Simulation summary

We ran PBE on Na2W2O7 (space group Cmce) (remark: of the electrons alone, at long wavelengths) and found that its refr. index is 1.78 and its birefringence Δn is 0.226.
When tetragonal PtS is calculated with optB88-vdW, the volume is 19.1 Å³/atom. As measured, it has a volume of 18.36 Å³/atom (diffraction).
When PrRu4P12 (space group Im-3) is calculated with OFR2, the volume is 15.4 Å³/atom.
When B2 HfCo is calculated with PBE0, the formation energy is -0.51 eV per atom. In experiments on it, the formation enthalpy is -95 kJ/mol (experimental value quoted from Guo and Kleppa).
When ZnCr2Se4 (space group Fd-3m) is calculated with r²SCAN+rVV10, the cohesive energy is 3.72 eV per atom.
We ran r²SCAN0 on B1 GdN and found that its formation energy is -1.75 eV per atom. When GdN (Fm-3m) is measured, the formation enthalpy is -331 kJ/mol (rock salt).
When double perovskite Cs2NaFeCl6 (space group Fm-3m) is calculated with r²SCAN+D4, the volume is 27.4 Å³/atom. In experiments on Cs2NaFeCl6 (Fm-3m), the volume is 27.64 Å³/atom (300 K, diffraction).
We ran B3LYP on NiSO4 (space group Cmcm) and found that its Ni spin magnetic moment m_s is 1.72 μ_B. When NiSO4 (Cmcm) is measured, the ordered moment is 2.1 μB (CrVO4 type, for Ni, neutron diffraction).
When GdRh (space group Pm-3m) is calculated with r2SCAN, the formation energy is -0.76 eV per atom. In the lab, it shows a formation enthalpy of -144.8 kJ/mol (powder, direct synthesis calorimetry).
We ran MS2 on Ca2CuO3 (space group Immm) (remark: in its own antiferromagnetic order) and found that its magnetization M is 0.00 Bohr magnetons per atom.
We ran PBE+D3 on BaEu2ZnO5 (space group Pnma) and found that its formation energy is -2.58 eV per atom.
We ran rVV10 on Na2CdSnS4 (space group C2) and found that its formation energy is -0.83 eV per atom.
We ran PBE on ZrIrSn (space group P-62c) and found that its formation energy is -0.74 eV per atom.
When galena (PbS) (space group Fm-3m) is calculated with PBE (remark: of the electrons alone, at long wavelengths), the refr. index is 3.98 and the birefringence Δn is 0.000. When it is measured, the refractive index is 3.91.
We ran MS2 on Ba2YCu3O7 (space group Pmmm) and found that its unit cell dimension a is 3.822 Å, its b-axis lattice constant is 3.867 Å and its lattice constant c is 11.622 Å. When it is measured, a = 3.814, b = 3.881, c = 11.639 Å (diffraction, on the paper's own axes).
We ran vdW-DF3-opt2 on C (space group Fd-3m) and found that its unit cell dimension a is 3.563 Å. When C (Fd-3m) is measured, a = 3.567 Å (diamond, natural diamond).
We ran rVV10 on LaNi12B6 (space group Cmc21) and found that its volume is 10.6 Å³/atom. When LaNi12B6 (Cmc21) is measured, the volume is 10.37 Å³/atom (diffraction).
We ran B3LYP on eta-AuSn4 (space group Ccce) and found that its volume is 27.6 Å³/atom. As measured, AuSn4 (Aea2) has a volume of 24.84 Å³/atom (diffraction).
We ran r²SCAN with spin-orbit coupling on Ruddlesden-Popper Ba3Zr2S7 (space group P42/mnm) (on the r2SCAN+rVV10 structure) and found that its computed E_g is 1.10 eV. As measured, it has a band gap of 1.28 eV (single crystal, 295 K, photoluminescence peak).
We ran revPBE+D3 on 3R-CuCrO2 and found that its second-order elastic constant C33 is 477 GPa, its second-order elastic constant C44 is 28.7 GPa and its second-order elastic constant C66 is 59.8 GPa. Experimentally, it has a C33 of 470 GPa (experimental value quoted from Aktas et al.).
We ran MACE-MPA-0 (a learned potential that was trained on PBE), at its own relaxed structure and not DFT's on cubic Laves phase NbCo2 and found that its formation energy is -0.15 eV per atom. Measurements on it find a formation enthalpy of -13.7 kcal/mol (298 K).
We ran BEEF-vdW on zinc-blende InSb (space group F-43m) and found that its formation energy is -0.12 eV per atom. Measurements on it find a formation enthalpy of -30.5 kJ/mol (cubic, 298 K).
When antifluorite K2S is calculated with vdW-DF2, the volume is 35.1 Å³/atom. When it is measured, the volume is 33.65 Å³/atom (diffraction).
We ran LC-ωPBE on zinc-blende AlP (space group F-43m) (on the r2SCAN structure) and found that its computed E_g^dir is 9.01 eV. When AlP (F-43m) is measured, the smallest direct gap is 3.56 eV (300 K).